With EAM (force field), we obtain for Ni3 Ti1 in Fmmm a highest phonon frequency at q = 0 for the cell used in the calculation of 352.9 cm^-1.

Calculations on Ge1 Ti2 in I4/mmm with BEEF-vdW yield a ΔHf of -0.45 eV per atom.

Calculations on Mo3 O12 W1 in Cm (ε_biax = -2.4% in the (001) plane) with r²SCAN yield a strain-induced change in total energy of 9.855 meV atom⁻¹ and a mean in-plane stress σ∥ (positive = tensile) of -5.065 GPa.

Calculations on Mn3Pt in Pm-3m with PBEsol yield a lattice parameter a of 3.592 Å, a theoretical density of 12.89 g/cm³, an average distance from each atom to its closest neighbor of 2.540 Å, a shortest Mn nearest-neighbour distance of 2.540 Å and a distance from manganese to the furthest atom in its first coordination sphere of 2.540 Å.

Calculations on Ag2 Ge1 Hg1 S4 in I-42m (ε_biax = -1% in the (001) plane) with PBEsol yield a strain-induced change in total energy of 0.745 meV atom⁻¹ and a mean in-plane stress σ∥ (positive = tensile) of -0.537 GPa.

With HSE06, we obtain for As2 Cr1 Cu3 in P-4m2 (remark: without LO-TO splitting) a highest optical phonon frequency at Γ of 265 cm^-1.

Experiment gives NiSb (P63/mmc) a volume of 17.22 Å³/atom (diffraction). Calculations on breithauptite (nickel antimonide) in P63/mmc with r²SCAN yield a volume per atom of 17.1 Å³/atom.

With PET-OMAD-S (machine-learned potential), we obtain for SrIn4Bi2 in C2/m (on the lattice of BaIn4Bi2) (remark: doubtful: it relaxed to a cell whose proportions differ from the given one's by over 8%) a lowest ω_opt(Γ) (< 0 if imaginary) of 29.24 cm^-1.

Calculations on Cu2 Ge1 Hg1 S2 Te2 in Fmm2 with PET-OMat-S (machine-learned potential) (remark: without LO-TO splitting) yield a highest optical phonon frequency at Γ of 296 cm^-1.

Calculations on Au1 Se4 W1 in P2/m with r2SCAN+rVV10 yield a ΔHf of -0.14 eV per atom.

Calculations on Hf3TaAl2C2 in P3m1 with SOGGA yield a ΔHf of -0.70 eV per atom.

Calculations on TiTaRe2 in Pmmm with r²SCAN yield a theoretical density of 16.02 g/cm³, an average distance from each atom to its closest neighbor of 2.688 Å, a lattice parameter a of 3.139 Å, a unit cell dimension b of 4.363 Å, a lattice constant c of 4.549 Å and a ⟨d⟩ from the Re site to its 8 NNs of 2.726 Å.

With SevenNet-0 (machine-learned potential), we obtain for Zn4Hg2Se2TeS3 in C2 a shear modulus (VRH average) of 15.84 GPa, an E_Hill of 43.05 GPa, a polycrystalline Poisson's ratio ν (Hill average) of 0.359, a longitudinal sound velocity vl (polycrystalline) of 3.532 km s⁻¹, a transverse acoustic velocity vT in polycrystalline form of 1.657 km s⁻¹ and a Debye temperature derived from elastic moduli of 189.8 K.

Calculations on Co1 N1 Pd1 Zn2 in P4/mmm with PBEsol yield a volume per atom of 11.9 Å³/atom.

Calculations on ε-titanium monoxide (ε_biax = +4.5% in the (0001) plane) with HSE06 yield an average DOS within approximately ±0.2 eV of the Fermi level of 0.087 states/eV per atom, a strain-induced change in total energy of 58.31 meV atom⁻¹ and a mean in-plane stress σ∥ (positive = tensile) of 19.30 GPa.

With r2SCAN+D3(BJ), we obtain for Mg2SnSiN4 in I-42m (-1.5% uniaxial strain along [100]) a strain-induced change in total energy of 0.938 meV atom⁻¹ and a uniaxial stress (tension positive) of -1.630 GPa.

Calculations on Fr1 Lu1 Se2 in R-3m (ε_biax = -0.8% in the (10-10) plane) with r²SCAN yield a lattice parameter a of 4.183 Å, a lattice constant c of 25.29 Å, a theoretical density of 7.275 g/cm³, an average distance from each atom to its closest neighbor of 3.032 Å, a shortest Lu nearest-neighbour distance of 2.835 Å and a distance from lutetium to the furthest atom in its first coordination sphere of 2.851 Å.

Calculations on In1 Sc2 Zr1 in P4/mmm (ε_biax = -1% in the (001) plane) with HSE06 yield an average DOS within approximately ±0.2 eV of the Fermi level of 0.666 states/eV per atom, a Fermi velocity averaged over the Fermi surface of 3.904 10⁵ m/s, a strain-induced change in total energy of 0.727 meV atom⁻¹ and a mean in-plane stress σ∥ (positive = tensile) of -0.729 GPa.

Calculations on Os1 Se1 Te1 in Pmn21 with r²SCAN (remark: without LO-TO splitting) yield a highest optical phonon frequency at Γ of 261 cm^-1.

Calculations on Mg3 S3 Se2 Zn2 in Cm with PBEsol yield a hole eff. mass (directional harmonic avg.) of 0.500 m_0, a highest phonon frequency at q = 0 for the cell used in the calculation of 358.7 cm^-1 and a mixing energy relative to Zn5S3Se2 and Mg5S3Se2 in the Cm structure of 20.15 meV atom⁻¹.

With PBEsol, we obtain for Hg2 Se1 Te2 Zn1 in I-4m2 (remark: without LO-TO splitting) a highest optical phonon frequency at Γ of 179 cm^-1.

Experimentally, Nb2O5 (phase not stated) has a band gap of 3.4 eV (approximate). Calculations on niobium pentoxide in Ama2 with LDA yield a computed E_gap of 2.79 eV.

With mBEEF, we obtain for Al2 La1 Mg1 Pt2 in P-3m1 an average DOS within approximately ±0.2 eV of the Fermi level of 0.530 states/eV per atom.

With PET-OMAD-S (machine-learned potential), we obtain for Cd1 Li1 P1 in P63mc (remark: without LO-TO splitting) a highest optical phonon frequency at Γ of 324 cm^-1.